Calculated properties

Task: estimate the PET-OMAD-S (machine-learned potential) result for In4Ga3Sb7 (space group R3m) (R3m chemical order, 43% hetero-pairs).
Answer: volume 32.0 Å³/atom

Q: What does PBE give for Li3TaTe4 (space group Pm-3m)?
A: The DOS within ~0.2 eV of E_F is 0.881 states/eV per atom.

Task: estimate the RPBE result for BeZnSeTe (space group P3m1) (biaxially strained by -1.5% in the (0001) plane).
Answer: reciprocal of the direction-averaged inverse hole effective mass 0.305 m₀

Task: estimate the MACE-MPA-0 (machine-learned potential) result for SrCaAl2O6 (space group P4/mmm) ([001] axis strained uniaxially by +1.5%).
Answer: volume 11.2 Å³/atom

Q: What does PBEsol give for ZrSi2O6 (space group C222) (at 2 GPa)?
A: The electron band mass is 0.59 m₀.

Task: estimate the PBE+D3(BJ) result for ZrWSe2Te2 (space group P2/m).
Answer: E_f -0.58 eV/atom

Task: estimate the SevenNet-0 (machine-learned potential) result for cubic elpasolite CLLB.
Answer: volume 37.5 Å³/atom

Task: estimate the PBEsol result for Cd2HgS2Se (space group Imm2).
Answer: calculated minimum direct band gap 0.207 eV

Q: What does PBEsol+D3 give for MgB2Cl8 (space group P-3m1) (using the MgB2Br8 cell parameters) (remark: doubtful)?
A: The electron band mass is 0.68 m₀.

Q: What does PBE give for HfTiPt2S8 (space group C2/m) (remark: doubtful: the gap is so narrow that the bands may be inverted)?
A: The reciprocal of the direction-averaged inverse hole effective mass is 0.498 m₀.

Task: estimate the PBE result for thallium chloride (space group Fm-3m).
Answer: ε_s 23.7
Measurements on TlCl (cubic, Pm-3m) find a static permittivity of 31.9 (at 2 MHz).

Q: What does PBE give for RuCo3 (space group P-6m2)?
A: The E_f is 0.13 eV/atom.

Q: What does BLYP give for Ca2MgNiO6 (space group P4/mmm)?
A: The magnetic moment is 0.12 μB per atom.

Q: What does PET-OMAD-S (machine-learned potential) give for Ga5PAs2Sb2 (space group R3m) (at 6 GPa)?
A: The volume is 22.4 Å³/atom.

Q: What does PBE+D3(BJ) give for TaWS2Se2 (space group P3m1) (biaxially strained by +3% in the (0001) plane)?
A: The a-axis lattice constant is 3.387 angstrom, the unit cell dimension c is 12.24 angstrom, the theoretical density is 8.012 g cm⁻³, the nearest-neighbor distance averaged over all atoms is 2.502 angstrom, the d_min(S–first shell) is 2.449 angstrom and the maximum distance from S to its first-shell neighbors is 2.473 angstrom.

Task: estimate the PET-MAD-S 1.6 (machine-learned potential) result for Pt5SbPb (space group P4/mmm).
Answer: wavenumber of the lowest-lying optical phonon at the Brillouin zone centre (negative if imaginary) 49.62 cm⁻¹

Task: estimate the TPSS result for rutile MoO2 (space group P42/mnm).
Answer: density of states at the Fermi level 0.202 states/eV per atom, spin polarization near the Fermi level 98.55 % and maximum local spin moment 1.855 μB

Q: What does PET-MAD-S 1.6 (machine-learned potential) give for AuGaSe2 (space group P3m1)?
A: The second-order elastic constant C11 is 29.54 GPa, the second-order elastic constant C12 is 15.54 GPa, the second-order elastic constant C13 is -1.83 GPa, the second-order elastic constant C33 is 66.45 GPa and the second-order elastic constant C44 is -8.02 GPa.

Q: What does r2SCAN give for ordered Si0.5Ge0.5 (space group Ama2)?
A: The wavenumber of the lowest-lying optical phonon at the Brillouin zone centre (negative if imaginary) is 71.62 cm⁻¹.

Q: What does AM05 give for ordered Hf0.5Ti0.5O2 (space group P-4m2)?
A: The calculated band-gap energy is 2.51 eV.
Experimentally, Hf0.5Ti0.5O2 (orthorhombic, Pbcn) has an optical gap of 3.42 eV (film, as deposited, indirect allowed transition, XPS Hf:Ti 0.48:0.52, optical absorption).

Q: What does WC give for HfZrO4 (space group I41/a) (remark: doubtful: it includes the strain energy of another functional's geometry)?
A: The energy relative to the Pc phase is 15.77 meV atom⁻¹.

Q: What does PBE give for Sr2SnTiO6 (space group I4/m) (remark: without LO-TO splitting)?
A: The highest optical phonon frequency at Γ is 753 cm⁻¹.

Task: estimate the HSEsol result for CuTe2Br (space group P21/c).
Answer: calculated band-gap energy 1.32 eV
Experimentally, CuTe2Br (P21/c) has an optical gap of 1.2 eV (single crystal, 298 K, spectral reflectance).

Task: estimate the non-SCC DFTB (tight binding) result for low cristobalite (silica).
Answer: volume 13.5 Å³/atom
In experiments on it, the volume is 14.11 Å³/atom (10 K, diffraction).

Task: estimate the PET-OMat-S (machine-learned potential) result for Ca2Cd2AlAs (space group P-6).
Answer: volume 24.3 Å³/atom

Q: What does PBE give for RuNiGe2 (space group P21) (biaxially strained by +0.5% in the (010) plane)?
A: The density of states at the Fermi level is 0.154 states/eV per atom, the elastic strain energy is 0.476 meV atom⁻¹ and the half-trace of the in-plane stress tensor (compression negative) is 1.072 GPa.

Q: What does MACE-MPA-0+D3(BJ) (machine-learned potential) give for BaAl2TiO6 (space group P4/mmm)?
A: The polycrystalline shear modulus in the Voigt-Reuss-Hill approximation is 92.79 GPa, the E_VRH is 238.1 GPa, the second-order elastic constant C11 is 304.5 GPa, the second-order elastic constant C12 is 156.5 GPa, the second-order elastic constant C13 is 100.6 GPa and the second-order elastic constant C33 is 324.2 GPa.

Task: estimate the HSE06@PBE result for SrBa2F6 (space group P-3m1).
Answer: calculated band-gap energy 8.87 eV

Q: What does optB88-vdW give for rocksalt potassium fluoride?
A: The calculated minimum direct band gap is 6.265 eV.
Experiment gives it a band gap of 11.0 eV (NaCl structure, approximate value).

Q: What does PBEsol give for tantalum phosphide (space group I41md)?
A: The a-axis lattice constant is 3.313 angstrom, the unit cell dimension c is 11.30 angstrom, the theoretical density is 11.35 g cm⁻³, the nearest-neighbor distance averaged over all atoms is 2.512 angstrom, the d_min(Ta–first shell) is 2.512 angstrom and the maximum distance from Ta to its first-shell neighbors is 2.523 angstrom.
When it is measured, a = 3.317, c = 11.33 Å and the density is 11.1 g/cm³ (given as specific gravity).

Q: What does PET-OMat-S (machine-learned potential) give for InMnO3 (space group Pnma)?
A: The wavenumber of the lowest-lying optical phonon at the Brillouin zone centre (negative if imaginary) is -96.35 cm⁻¹.

Q: What does PBEsol give for SnWO5 (space group I4mm) (using the TiWO5 cell parameters) (remark: doubtful)?
A: The electron band mass is 1.11 m₀.